| crystal | space group | system | functional | V/N [Å³/atom] | measured |
|---|---|---|---|---|---|
| In2CaRbP3 | #131 | - | r²SCAN | 30.2 | - |
| ScBiSr2O6 | #14 | - | r2SCANh | 13.7 | - |
| w-aluminum nitride | - | - | r²SCAN | 10.4 | volume 10.43 Å³/atom (diffraction) |
| HgYbF4 | #141 | - | PBE | 15.3 | - |
| FeCuBaSe3 | #12 | - | r²SCAN | 25.0 | - |
| Ga2MgSiN4 | #31 | - | PBE | 11.3 | - |
| ordered SmMg1.5Hg0.5 | #166 | - | r²SCAN | 25.1 | - |
| LiFeF4 | I41md | - | PBE0 | 10.9 | - |
| BaAg2KTe4 | #107 | - | r2SCAN+rVV10 | 30.7 | - |
| Gd2CSe | #166 | - | r²SCAN | 20.9 | - |
| antimony(III) telluride | #12 | - | r2SCAN+D4 | 33.8 | Sb2Te3 (R-3m): volume 31.97 Å³/atom (302 K, diffraction) |
| Pd6TbLi | #225 | - | r²SCAN | 16.0 | - |
| NiTaSi | #189 | - | PBE | 13.6 | - |
| AgRuLaP2 | #129 | no spin | r²SCAN | 18.7 | - |
| OsFeO4 | #109 | - | r2SCAN+U | 10.7 | - |
| TaZnLaSrO6 | #216 | - | r²SCAN | 12.8 | - |
| Cr2Ta | #194 | - | r²SCAN | 13.7 | volume 14.11 Å³/atom (diffraction) |
| Ag2Bi6Te5S5 | Pm | - | PBE | 31.9 | - |
| ScHf4Ga4Sb | Pmmn | - | r²SCAN | 19.8 | - |
| V2Ce3N7 | #139 | - | r²SCAN | 11.9 | - |
| KCuCdSe2 | I-4m2 | - | r²SCAN | 24.7 | - |
| ZrMgGe | #129 | - | r²SCAN | 19.1 | - |
| AgCs3C4 | #119 | - | PBEsol | 30.3 | - |
| CsRbAt2 | R-3m | - | r²SCAN | 58.5 | - |
| Ru2HfGe | Fm-3m | - | r²SCAN | 15.0 | - |
| RhZnLa2O6 | #14 | - | PBE | 12.8 | volume 12.50 Å³/atom (diffraction) |
| RbAu | Pnma | - | r2SCAN+rVV10 | 34.6 | RbAu (Pm-3m): volume 34.64 Å³/atom (diffraction) |
| ordered BaI1.6Cl0.4 | #12 | - | PBE | 49.0 | - |
| CoMg2O3 | #71 | - | r2SCAN+U | 9.4 | - |
| chromous chloride | #9 | - | r²SCAN | 23.3 | CrCl2 (Pnnm): volume 23.00 Å³/atom (diffraction) |
| lithium iron arsenide | #186 | - | r²SCAN | 15.6 | LiFeAs (P4/nmm): volume 14.94 Å³/atom (100 K, diffraction) |
| C15 Co2Zr | - | - | r²SCAN | 14.0 | volume 13.89 Å³/atom (diffraction) |